crystal  symmetry  case  measured  theory  remark  result
Cu3InO2 (100)  P2  d_slab = 13.7 Å  -  PBE  -  average nearest-neighbor distance 1.923 Å; film thickness t from the outermost nuclear positions 12.11 Å; smallest interatomic separation 1.815 Å
CoNiSi4  I41/amd  (110) surface, 3.8 Å film  -  r2SCAN  -  work function Φ 4.72 eV
I4SSb4Se3  Pm  -  -  HSE06@PBE  -  theoretical electronic band gap 1.93 eV
cristobalite silicon(IV) oxide (100)  P4_12_12  d_slab = 5.0 Å  SiO2 (amorphous): electron affinity 0.9 eV (298 K)  MS2  -  CBM depth below vacuum 2.45 eV
β-platinous iodide  P2_1/c  -  PtI2 (phase not stated): formation enthalpy -16.7 kJ/mol (298 K)  r2SCAN  doubtful: it includes the strain energy of another functional's geometry  E_form -0.36 eV/atom
corundum-type gallium sesquioxide  -  neutral oxygen-site vacancy, supercell of 40 atoms, under oxygen-rich conditions  -  r2SCAN  doubtful: it includes the strain energy of another functional's geometry  defect formation enthalpy ΔH_f 5.25 eV
24H-cadmium diiodide  -  freestanding sheet, 3 layers thick  -  PBE+D3(BJ)  -  electron effective mass m* 0.51 m₀
KNaLi2Te2  Pmma  (110) surface, 9.3 Å film  -  HSE06  -  theoretical direct band gap 2.821 eV
TiAl2  I41/amd  (001) surface, 6.0 Å film  -  LDA  -  total density of states (TDOS) at E_F 0.342 states/eV per atom
TbYZr2Ru4Cu4  P3m1  -  -  PBEsol  -  mass density 9.372 g/cc; average nearest-neighbor distance 2.680 Å; lattice parameter a 5.149 Å; lattice parameter c 8.402 Å; average distance between Y and its 16 nearest neighbours 3.076 Å; average distance between Tb and its 16 nearest neighbours 3.075 Å
CoIn2Na3O6  C2/m  -  -  LDA  doubtful  hole conductivity effective mass (directional harmonic mean) 4.540 m₀
CrB-type zirconium monosilicide  -  -  -  WC  -  near-Fermi-level density of states (DOS, window half-width ≈ 0.2 eV) 0.274 states/eV per atom; Fermi velocity averaged over the Fermi surface 4.726 10⁵ m/s
Mo3InTe3  P63/m  -  -  PET-OMAD-S (machine-learned potential)  -  V/N 24.7 A^3/atom
ordered In0.5Al0.5N  Cm  oxygen atom occupying a nitrogen lattice site (site 1 of 4), 12.5% O-doped  -  PBEsol  -  lattice parameter a 12.16 Å; b 3.295 Å; lattice parameter c 5.825 Å; average distance from the impurity site to the 4 nearest atoms 2.088 Å; change in average atomic volume 1.034 %
Pt2SnSi  Pmn21  (100) surface, 3.6 Å film  -  PBEsol  -  average nearest-neighbor distance 2.435 Å; film thickness t from the outermost nuclear positions 3.426 Å; smallest interatomic separation 2.341 Å
ordered Al0.25In0.75Se  -  zinc atom occupying an indium lattice site (site 2 of 3) in a sheet, 1-in-9 replacement  -  r2SCAN  -  lattice parameter a 5.682 Å; b 7.969 Å; out-of-plane distance between the outermost atoms 3.429 Å; average distance from the impurity site to the 4 nearest atoms 2.522 Å; areal strain based on area per atom -1.643 %
ordered Sc0.5In0.5N  Pmmn  -  -  PBE  -  E_form -0.96 eV/atom
ordered Sn0.5Ge0.25Si0.25  P3m1  indium atom occupying a tin lattice site (next to 4 Ge), 1-in-16 replacement  -  r2SCAN  -  substitutional energy 0.01 eV
L12 Pd3Pt  Pm-3m  -  -  PBEsol  -  V/N 14.6 A^3/atom
Al2InN6Sc3  P3m1  lead atom occupying a scandium lattice site (site 2 of 3), 1-in-9 replacement  -  LDA  -  total spin moment per cell 0.987 μ_B; largest single-site spin moment (m_max) 0.236 μ_B
Cl18Ge2Pb3Si  R32  -  -  LDA  doubtful: it includes the strain energy of another functional's geometry  E_form -1.14 eV/atom
α-lithium aluminium oxide  -  -  -  HSE06  -  theoretical direct band gap 8.072 eV
ordered CaSi1.25Ge0.75  R3m  -  -  PBEsol  -  near-Fermi-level density of states (DOS, window half-width ≈ 0.4 eV) 0.269 states/eV per atom; energy of mixing ΔE_mix (reference states: CaSi2 and CaGe2, both in space group R-3m) 11.25 meV atom⁻¹
manganese aluminum germanide  -  (100) surface slab, thickness ≈ 10 Å, Fe substituted for the outermost Mn  -  r2SCAN  -  net spin moment 0.80 Bohr magnetons per atom
potassium germanium fluoride (10-10)  P-3m1  d_slab = 4.9 Å  -  RPBE  -  CBM depth below vacuum 0.53 eV
Cu3Pt  P2/m  -  -  LDA  -  lattice parameter a 4.309 Å; b 2.692 Å; lattice parameter c 8.537 Å; mass density 13.35 g/cc; average nearest-neighbor distance 2.479 Å; conventional unit cell angle β 104.3 °
ordered TiGa0.5Al0.5  Pmmm  -  -  PBE  -  near-Fermi-level density of states (DOS, window half-width ≈ 0.2 eV) 0.838 states/eV per atom
YNiAl  P-62m  -  -  r2SCAN+rVV10  -  E_form -0.61 eV/atom
MgScAlO4  R3m  Cd substituting for Al, 1 in 4  -  PBE  -  substitutional energy 6.86 eV
MnP-type zirconium monotelluride  Pnma  -  volume 24.20 Å³/atom (293 K, diffraction)  PBE  -  V/N 24.8 A^3/atom
ilmenite-type zinc metatitanate (0001)  R-3  d_slab = 9.2 Å  bulk ZnTiO3 (R-3): band gap 3.1 eV  HSE06  -  theoretical direct band gap 4.986 eV
CGeSn2 (11-20)  R3m  d_slab = 3.9 Å  -  PBE  -  CBM depth below vacuum 3.99 eV